First-principles data

| Formula | Symmetry | System | experiment | Method | Remark | Result |
|---|---|---|---|---|---|---|
| orthorhombic calcium magnesium oxide (CaMgO2) | #59 | - | - | DFT-HSE06 | - | lattice parameter along the a axis 3.148 Å; cell length b 4.605 Å; cell length c 6.402 Å; mass per unit volume 3.449 g/cm³; mean distance to the closest neighbouring atom 2.173 Å |
| LaSb | P4/mmm | - | - | DFT-PBEsol | - | structural energy difference relative to the Pm-3m form -61.12 meV atom⁻¹ |
| tetragonal Cd3 Hg2 S4 Se1 | #119 | - | - | PET-OMat-S (machine-learned potential) | - | cell volume per atom 27.2 Å3/atom |
| orthorhombic Ag2 Ba3 Pd2 | #71 | - | - | DFT-r2SCAN | - | cell volume per atom 30.4 Å3/atom |
| orthorhombic Co1 Cu1 Mg1 Zn1 | #47 | - | - | DFT-PBEsol | - | cell volume per atom 12.6 Å3/atom |
| hexagonal lanthanum fluoride (LaF3) | #194 | +2% uniaxial strain along [0001], other dimensions held | unstrained LaF3 (P-3c1): refractive index 1.6 (single crystal, at 550 nm, birefringent) | GW (G₀W₀@PBEsol) | - | photon energy at which the absorption coefficient reaches 10 μm⁻¹ 11.14 eV; optical reflectance for 589 nm light 4.919 %; n(589 nm) 1.570; k at 589 nm 0.000; n(193 nm) 1.643; k at 193 nm 0.000 |
| orthorhombic red lead (Pb3O4) | #55 | -1% biaxial strain in the (001) plane | - | DFT-PBEsol | - | computed minimum direct band gap 1.524 eV |
| orthorhombic Ga1 Lu2 Si2 | #71 | - | - | r²SCAN+SOC | - | computed energy band gap 0.00 eV |
| Cd2Hg2STe3 | P3m1 | +1% biaxial strain in the (0001) plane | - | SevenNet-0 (machine-learned potential) | - | E_strain 1.091 meV atom⁻¹; ⟨σ_∥⟩ (tension positive) 0.512 GPa |
| WZ indium arsenide | - | +2.25% shear strain between [0001] and [1-100] | - | TM | - | E_strain 0.839 meV atom⁻¹; stress in shear 0.402 GPa |
| LiSc2BiO6 | R3 | -0.75% biaxial strain in the (0001) plane | - | DFT-PBEsol | - | electron band mass 0.72 m_0 |
| orthorhombic carbon ditelluride (CTe2) | #60 | +1.6% biaxial strain in the (001) plane | - | DFT (LDA) | - | electron band mass 0.71 m_0 |
| dhcp aluminum | - | - | - | MS2 | - | density of states within about 0.2 eV of the Fermi energy 0.397 states/eV per atom; average v_F 13.16 10⁵ m/s |
| tetragonal Gd2 Mo1 O2 | #139 | +1% uniaxial strain along [001] | - | DFT-PBEsol | - | cell volume per atom 19.1 Å3/atom |
| cubic As1 Li1 Mg1 Pt1 | #216 | - | - | DFT-r2SCAN | - | cell volume per atom 15.3 Å3/atom |
| Cr3Re4 | I4/mmm | - | - | DFT-PBEsol | - | formation energy per atom 0.09 eV atom⁻¹ |
| LiCd2GaS4 | I-4 | +4.5% biaxial strain in the (001) plane, other dimensions held | - | DFT-HSE06 | - | computed energy band gap 2.63 eV |
| tetragonal beryllium oxide (BeO) | #136 | +2% biaxial strain in the (100) plane | unstrained BeO (P42/mnm): volume 6.97 Å³/atom (diffraction) | DFT-r2SCAN | - | cell volume per atom 7.3 Å3/atom |
| tetragonal Co1 Cu4 Ni3 | #115 | - | - | DFT-PBEsol | - | C44 118.8 GPa; Hill-averaged Poisson ratio 0.327; longitudinal wave velocity of the polycrystalline aggregate 5.661 km s⁻¹; speed of sound (shear waves, polycrystal) 2.871 km s⁻¹; elastic Debye temperature θ_D 433.2 K |
| monoclinic C12H12S4 | #14 | at 1 GPa | C12H12S4 (P21/c) at ambient pressure: volume 10.66 Å³/atom (296 K, diffraction) | HSE06+D3(BJ) | - | cell volume per atom 9.5 Å3/atom |
| tetragonal As1 Ca1 H1 Mn1 | #129 | at 5 GPa | - | DFT-HSE06 | - | density of states within about 0.2 eV of the Fermi energy 0.199 states/eV per atom; spin polarisation in the vicinity of the Fermi level -26.45 %; highest spin magnetic moment among all atomic sites 2.742 μ_B |
| tetragonal Ag12 In3 Sn1 | #123 | - | - | BLYP | doubtful: it includes the strain energy of another functional's geometry | formation energy per atom 0.09 eV atom⁻¹ |
| tetragonal Ga1 Mn1 Pd2 | #139 | - | - | v2-sregTM | - | total magnetic moment per atom 1.03 μ_B/atom |
| tetragonal Cs3 Nb1 O8 | #121 | - | - | DFT-PBEsol | - | cell volume per atom 18.5 Å3/atom |